Calculated properties

rhombohedral HfIn2MgO6 (space group R-3, #148), uniaxial [1-100] strain of -0.5% by HSE06 → computed lowest direct bandgap 4.328 eV, hole eff. mass (directional harmonic avg.) 1.579 m_e, ΔE vs. the undeformed cell 0.250 meV per atom, σ_uniaxial (tensile > 0) -1.075 GPa
monoclinic Ga4In3P6As (space group Cm, #8) by HSE06 → computed lowest direct bandgap 1.790 eV
Cu2MgGeS2Te2 (space group C2) by PBEsol → computed lowest direct bandgap 0.432 eV
Au2C2N2TeSe (space group P3m1) by HSE06 → computed lowest direct bandgap 0.190 eV
tetragonal Ga2AuAgSe4 (space group I-4, #82) by r2SCANh → computed lowest direct bandgap 0.762 eV
hexagonal Sc5C3N (space group P6_3mc, #186) by PBEsol (remark: doubtful: the gap is so narrow that the bands may be crossed or inverted) → computed lowest direct bandgap 0.037 eV
Bi4STe5 (space group Cm), +2.25% shear strain between [010] and [001] by HSEsol → computed lowest direct bandgap 0.796 eV
Sr2Pb4O4BrCl3 (space group P1), -3% biaxial strain in the (001) plane, other dimensions held by GW (G0W0@r2SCAN) → computed lowest direct bandgap 3.416 eV
monoclinic C2H4O2SSe (space group Pc, #7) by HSE06+D3(BJ) → computed lowest direct bandgap 4.557 eV, hole eff. mass (directional harmonic avg.) 1.565 m_e
monoclinic AlCdCuSe3 (space group Cm, #8), at the lattice parameters of CuCdAlS3 by evGW0@r2SCAN → computed lowest direct bandgap 1.761 eV
fluorite-type SiO2 by r2SCANh → computed lowest direct bandgap 3.486 eV [experiment: SiO2 (P42/mnm): optical gap = 8.75 eV (single crystal, 290 K, optical absorption threshold)]
rhombohedral perovskite NbKO3, [11-20]–[1-100] shear strain: +2.25% by DSH → computed lowest direct bandgap 5.880 eV
tetragonal RbCsH2Cl4 (space group I422, #97), pressurized to 1.5 GPa by DD-PBE0 → computed lowest direct bandgap 8.669 eV
Cs2PdF3Br (space group Amm2), -0.75% biaxial strain in the (001) plane by HSE06 → computed lowest direct bandgap 3.441 eV, ΔE vs. the undeformed cell 0.421 meV per atom, average in-plane stress (σ_xx + σ_yy)/2 (tensile > 0) -0.260 GPa
monoclinic MgSr3Ba4Ge4 (space group Pm, #6), biaxially strained by +2.25% in the (001) plane by HSE06 → computed lowest direct bandgap 0.585 eV, ΔE vs. the undeformed cell 5.136 meV per atom, average in-plane stress (σ_xx + σ_yy)/2 (tensile > 0) 0.976 GPa
In2Si2O7 (space group Fd-3m) by revM06 → computed lowest direct bandgap 6.428 eV
monoclinic C10Cl8 (space group P2_1/c, #14) by DSH → computed lowest direct bandgap 4.183 eV
rhombohedral NaSr2O2I (space group R-3m, #166) by HSEsol → computed lowest direct bandgap 2.284 eV
SnTe (space group Pnma), +0.8% biaxial strain in the (100) plane by rev-vdW-DF2 → computed lowest direct bandgap 0.466 eV [experiment: unstrained SnTe (NaCl type, Fm-3m): band gap = 0.3 eV]
Rb2CdZnF6 (space group Fm-3m) by HLE16 → computed lowest direct bandgap 6.335 eV
ordered NaBr0.5I0.5, 2D sheet by PBEsol+D3(BJ)+U → computed lowest direct bandgap 4.145 eV
trigonal SnZnSeTe (space group P3m1, #156), at the lattice parameters of CdSnSeTe by HSE06 → computed lowest direct bandgap 0.438 eV
monoclinic C6H10O6 (space group C2, #5) by evGW0@r2SCAN → computed lowest direct bandgap 8.643 eV
monoclinic Bi2Sb4SeTe8 (space group Cm, #8), biaxially strained by +2.4% in the (001) plane by rev-vdW-DF2 (remark: doubtful: the gap is so narrow that the bands may be crossed or inverted) → computed lowest direct bandgap 0.090 eV
rhombohedral CSe2 (space group R-3c, #167) by r2SCAN0 → computed lowest direct bandgap 3.819 eV
C4H6N4O3S2 (space group P-1), at 4 GPa by HSE06+D3(BJ) (remark: doubtful: the cell isn't fully relaxed) → computed lowest direct bandgap 4.310 eV, hole eff. mass (directional harmonic avg.) 4.892 m_e
monoclinic BiLaRb2S4 (space group P2/m, #10), pressurized to 1 GPa by MS2 → computed lowest direct bandgap 2.444 eV
monoclinic AgNaH2S2 (space group Pm, #6) by GW (G0W0@PBEsol) → computed lowest direct bandgap 2.943 eV
ScInO3 (space group P2/m), on the lattice of GaInO3 by HSE06 → computed lowest direct bandgap 2.979 eV
cubic K2TeBr6 (space group Fm-3m), -3% uniaxial strain along [001] by DD-PBE0 → computed lowest direct bandgap 3.667 eV
tetragonal Sn4LiKBr10 (space group I422, #97), at the lattice parameters of KLiSn4I10 by HSE06@PBE → computed lowest direct bandgap 3.384 eV
In2SSe2 (space group R3m) by r2SCAN+D3(BJ) → computed lowest direct bandgap 0.861 eV